Comparing methods with experiment: lattice constant a

CsPb2Br5 (I4/mcm). Measurements give 8.48 Å (body-centered tetragonal, 300 K), 8.476 Å (powder XRD) and 8.493 Å (layered tetragonal, single crystal, 300 K, single-crystal XRD). Calculations give 8.255 Å with LDA.

layered LiVO2 (R-3m). In the lab it is 2.84 Å (α-NaFeO2 type). Calculations give 2.915 Å with HSE06, 2.803 Å with PBEsol and 2.73 Å with LDA.

SmCo9Si4 (I4/mcm). Experiment gives 7.777 Å (polycrystal, 295 K, powder X-ray diffraction) and 7.786 Å (diffraction). Calculations give 7.718 Å with PBE.

tetragonal KMnF3 (I4/mcm). Measurements give 5.885 Å (tetragonal, below Tc1, 95 K). Calculations give 5.873 Å with r²SCAN.

AlB2-type TbB2. In the lab it is 3.29 Å (AlB2 type), 3.28 Å (hexagonal) and 3.296 Å (diffraction). Calculations give 3.242 Å with LDA, 3.298 Å with PBE0 and 3.301 Å with PBE.

Nd3NiGaSe7 (P63). Experiment gives 10.212 Å (powder XRD). Calculations give 10.25 Å with PBE.

CaPdPb (P-62m). In the lab it is 7.845 Å (diffraction). Calculations give 7.901 Å with PBEsol and 7.925 Å with r²SCAN.

Co4Zr4Si7 (I4/mmm). Experiment gives 12.935 Å (Co4Zr4Ge7 type). Calculations give 12.94 Å with PBE.

Ti6O (P-31m). Measurements give 5.13 Å (diffraction). Calculations give 5.05 Å with PBEsol and 5.103 Å with r²SCAN.

CsPbI3 (P4/mbm). In the lab it is 8.827 Å (β, tetragonal perovskite, high-temperature phase). Calculations give 8.75 Å with r²SCAN, 8.591 Å with PBEsol and 8.834 Å with PBE.

defect chalcopyrite CdAl2Se4 (I-4). Measurements give 5.747 Å (defect chalcopyrite, 298 K) and 5.735 Å (tetragonal, chalcopyrite type). Calculations give 5.821 Å with r²SCAN and 5.743 Å with PBEsol.

1T-PtS2 (P-3m1). Measurements give 3.543 Å (Cd(OH)2 type, 293 K, X-ray powder diffraction) and 3.544 Å (CdI2 type). Calculations give 3.57 Å with PBEsol, 3.563 Å with LDA and 3.548 Å with r²SCAN.